Pd2CuSn (P4/mmm); MACE-MPA-0 (machine-learned potential); lowest zone-centre optic mode frequency (negative when imaginary) 67.00 cm-1
orthorhombic ScHOSe (Cmc2_1, No. 36); r²SCAN+rVV10; calculated smallest direct gap 2.572 eV
monoclinic TeSe3O8 (Pm, No. 6), under uniaxial strain of +2% in the [010] direction, other dimensions fixed; rev-vdW-DF2; median photon energy of the optical transitions 6.063 eV; strain energy 1.662 meV/atom; uniaxial normal stress (compression negative) 2.176 GPa
triclinic C6H23N3NiO7Se (P-1, No. 2); rVV10; calculated VBM–CBM gap 1.29 eV
orthorhombic PuGe (Pnma, No. 62), +0.5% isotropic strain within the (100) plane; HSE12; net magnetic moment μ 2.91 μB per atom
rhombohedral BaSr2Sc4O9 (R-3m, No. 166); r2SCAN; enthalpy of formation -3.55 eV per atom
rhombohedral Mg3CrO6 (R3, No. 146); optB88-vdW; lowest zone-centre optic mode frequency (negative when imaginary) 178.0 cm-1
orthorhombic FeMnNi3 (Cmcm, No. 63); PBEsol+DMFT; max. long-lived d moment (PM state) 3.534 Bohr magnetons; largest instantaneous d-shell magnetic moment 3.693 Bohr magnetons
CdHgZn4S6 (P3m1); PET-OMAD-S+D3(BJ) (machine-learned potential); bulk modulus B0 73 GPa
tetragonal Ta2MnPt9 (P4/mmm, No. 123); SevenNet-l3i5 (machine-learned potential); enthalpy of formation -0.58 eV per atom
beta-tetrathiafulvalene (C6H4S4), pressurized to 1.5 GPa; MGGAC; calculated smallest direct gap 2.067 eV
orthorhombic MnPd3Ag4 (Immm, No. 71), NM calculation; optB88-vdW (remark: doubtful: it includes the strain energy of another functional's geometry); energy relative to the FM-initialized state 2111 meV per Mn atom
orthorhombic Si4CSn3 (Pmm2, No. 25); HSE06; calculated VBM–CBM gap 0.00 eV
orthorhombic NiSb2O6 (nickel antimonate) (Cmmm, No. 65); LDA; calculated VBM–CBM gap 0.00 eV; vs experiment: NiSb2O6 (tetragonal trirutile, P42/mnm): band gap 3.2 eV (powder, nanostructure, UV-vis absorption)
monoclinic ordered MgTe0.5S2.5 (C2/c, No. 15); PBEsol; enthalpy of formation -0.60 eV per atom
monoclinic C18H19Br2FeN6O3S2 (Cc, No. 9); HSE06; net magnetic moment μ 0.10 μB per atom
tetragonal Cs2AgPbBr5Cl (I4mm, No. 107); HSE06; enthalpy of formation -1.27 eV per atom
Hf3Cu2AgS8 (R-3m); PET-OMat-S (machine-learned potential); atomic volume 20.3 Å³/atom
PtC2O4 (P21/c); r²SCANh; calculated VBM–CBM gap 2.54 eV
tetragonal CeCoSb2 (P4/nmm, No. 129), under biaxial strain of +1.6% in the (110) plane, other dimensions fixed; r2SCAN; average DOS within approximately ±0.2 eV of the Fermi level 1.000 states/eV per atom; spin polarisation in the vicinity of the Fermi level 35.68 %; maximum local spin moment 1.201 Bohr magnetons
SrAlO3 (Pm-3m); HSE06; average DOS within approximately ±0.2 eV of the Fermi level 0.443 states/eV per atom
Kr (Fm-3m), at 2 GPa; r²SCAN+D3(BJ); optical absorption threshold at 10 per micron 9.031 eV; reflectance (589 nm) 4.695 %; optical constant n at 589 nm 1.553; imaginary refractive index (589 nm) 0.000; optical constant n at 193 nm 1.683; imaginary refractive index (193 nm) 0.000; vs experiment: Kr (solid, Fm-3m) at ambient pressure: refractive index 1.367 (at 589 nm, 67 K)
C26H10N4Se4 (P-1), on the lattice of C26H10N4S4; rVV10; calculated smallest direct gap 0.272 eV
HfFe4Zn2Ge (P4/mmm); PBEsol+SOC; calculated VBM–CBM gap 0.00 eV